Calculated properties

According to HSE06, tetragonal AsIn (P42/mnm, tetragonal) has a volume of 30.1 Å³/atom. Measurements on AsIn (F-43m) find a volume of 27.79 Å³/atom (diffraction). At the MACE-MPA-0 (machine-learned potential) level, tetragonal AlCd2CuSe4 (I-4, tetragonal) shows a volume of 25.9 Å³/atom.